DFT results

[HSE] tetragonal La4Ga2O (space group I4/mmm): theoretical band gap = 0.00 eV
[rev-vdW-DF2] Li2AgSn (space group Fm-3m): volume = 17.6 Å³ per atom [experiment: volume 17.68 Å³/atom (diffraction)]
[HSE] tetragonal NaAlVO4 (space group I-4): theoretical band gap = 2.56 eV
[PBEsol+D3(BJ)] rhombohedral HInSe2 (space group R3m) (remark: doubtful): mean electron effective mass = 0.07 electron masses
[GGA-PBEsol] orthorhombic YRuIr (space group Imma), +1.5% isotropic strain within the (001) plane: volume = 17.6 Å³ per atom
[r2SCAN+D3(BJ)] monoclinic ZrSe2I2 (space group C2/m): theoretical smallest direct gap = 1.430 eV
[N12] KNa2AuS2 (space group Pnnm): mean electron effective mass = 0.80 electron masses
[HSE] tetragonal K2CaMgP2 (space group P-4m2): formation energy = -0.77 eV per atom